Computed values

| formula | symmetry | case | experimental value | method | remark | result |
|---|---|---|---|---|---|---|
| KBaHgSb | F-43m | - | - | vdW-DF3-opt2 | - | me* 0.19 m₀ |
| AlZrCN | R3m | - | - | LDA | - | near-Fermi-level density of states (DOS, window half-width ≈ 0.2 eV) 0.051 states/eV per atom |
| Be2Cd2STe3 | Pmm2 | - | - | PBEsol | - | heat of formation -0.39 eV/atom |
| FeRuScTi | F-43m | - | - | AM05+SOC | - | net magnetization 0.07 μ_B/atom |
| H₅KNa₂Zn | Immm | - | - | PBEsol | - | hole effective mass (harmonic mean over directions) 0.461 m₀; VRH shear modulus G 20.24 GPa; Young's modulus E in the Hill approximation 49.64 GPa; Hill-averaged Poisson ratio 0.226; longitudinal wave velocity of the polycrystalline aggregate 5.037 km/s |
| CaZrHf2O7 | C2 | - | - | HSE06 | - | calculated direct band gap 6.264 eV |
| BeHgS₂ | Pmc2₁ | - | - | HSE06 | - | calculated direct band gap 2.154 eV |
| PMCA CZTS | - | biaxially strained by -3.6% in the (001) plane | - | HSEsol | - | calculated band-gap energy 1.14 eV |
| anti-Ruddlesden-Popper Ca4Sb2O | I4/mmm | - | - | TASK | - | calculated direct band gap 2.176 eV |
| Sr2Pb | Fm-3m | - | - | PBEsol | without LO-TO splitting | top zone-centre optical mode 109 cm^-1 |
| MgO₂Zn | Cmmm | biaxially strained by +0.5% in the (001) plane | - | r2SCAN | - | maximum distance from O to its first-shell neighbors 2.012 Å; lattice strain perpendicular to the (001) planes -0.489 % |
| Fr5CuO2Po | P4/mmm | - | - | PBEsol | - | heat of formation -0.94 eV/atom |
| SSi₂Te₃ | Cm | - | - | RPA@r²SCAN | - | heat of formation -0.24 eV/atom |
| γ'-molybdenum monocarbide | - | - | - | WC | - | near-Fermi-level density of states (DOS, window half-width ≈ 0.2 eV) 0.355 states/eV per atom |
| Pt₃Y₂Zn | R-3m | - | - | AM05 | - | average volume per atom 17.9 A^3/atom |
| AgBr₄Cu₃ | P-43m | - | - | GFN1-xTB (tight binding) | - | longitudinal wave velocity of the polycrystalline aggregate 3.481 km/s; transverse elastic wave velocity in the polycrystal 1.356 km/s; Debye temperature derived from elastic moduli 154.3 K |
| Ti2Cr | Cmcm | -1.5% biaxial strain in the (001) plane | - | SevenNet-l3i5 (machine-learned potential) | without LO-TO splitting | top zone-centre optical mode 264 cm^-1 |
| wurtzite cadmium telluride | P6₃mc | biaxially strained by +1% in the (11-20) plane | unstrained CdTe (F-43m): highest zone-centre phonon = 141 cm⁻¹ (Raman scattering) | Stillinger-Weber (force field) | without LO-TO splitting | top zone-centre optical mode 168 cm^-1 |
| CuIrW₂ | Cmmm | - | - | PET-MAD-S 1.6 (machine-learned potential) | without LO-TO splitting | top zone-centre optical mode 210 cm^-1 |
| CrGa₂S₄ | P-3m1 | biaxially strained by -1.5% in the (0001) plane | - | rVV10 | - | near-Fermi-level density of states (DOS, window half-width ≈ 0.2 eV) 0.492 states/eV per atom; electron spin polarization in an energy window around EF -12.04 %; largest local spin magnetic moment μ_spin 2.280 μ_B; strain energy per atom 2.844 meV per atom; mean biaxial stress (tension positive) -0.278 GPa |
| CaMg₂Zn₃ | P4/mmm | - | - | HSE06 | - | calculated band-gap energy 0.00 eV |
| BeHg₄S₄Te | Imm2 | - | - | PBEsol | - | heat of formation -0.27 eV/atom |
| GeMgSe₄Zn | I-4 | - | - | G0W0+BSE | - | n at 589 nm including e–h interaction 2.732 |
| Ga2AlPAs2 | P3m1 | - | - | HSE06 | doubtful: it includes the strain energy of another functional's geometry | heat of formation -0.54 eV/atom |
| Al₃As₂GaN₂ | Cmm2 | - | - | HSE06 | - | heat of formation -0.53 eV/atom |
| Ga₂HfIr₂TiZn₂ | P-4m2 | - | - | HSE06 | doubtful: the gap is so narrow that the bands may be inverted | me* 0.44 m₀ |
| AsGa₂N | P3m1 | - | - | PBEsol | - | resistivity ρ at 300 K 40.9 micro-ohm cm |
| LiNa₂SbSe₄ | I-4 | - | - | PET-OMat-S (machine-learned potential) | - | heat of formation -0.74 eV/atom |
| Al₃GaSc₂ | R-3m | - | - | HSE03+SOC | - | near-Fermi-level density of states (DOS, window half-width ≈ 0.2 eV) 0.477 states/eV per atom |
| Al₃GaN₄ | P3m1 | +2.4% strain along [0001], no Poisson relaxation | Al3GaN4 (alloy, P63mc): band gap = 5.2 eV (film, doped, 295 K, photoluminescence) | DD-r²SCANH | - | calculated direct band gap 5.133 eV |
| LiRbSe | P-6m2 | - | - | PET-OMat-S+D3(BJ) (machine-learned potential) | - | VRH shear modulus G 15.77 GPa; Young's modulus E in the Hill approximation 38.78 GPa; elastic stiffness constant C11 51.49 GPa; elastic stiffness constant C12 17.28 GPa; elastic stiffness constant C13 9.53 GPa; elastic stiffness constant C33 41.94 GPa |
| Mg2Cd3S5 | R3m | at 2 GPa | - | r2SCAN | - | wavenumber of the lowest-lying optical phonon at the Brillouin zone centre (negative if imaginary) 29.82 cm^-1; relative permittivity εr (electronic contribution, averaged over directions) 4.709; mean long-wavelength refractive index 2.170; signed birefringence (nε − nω) -0.011 |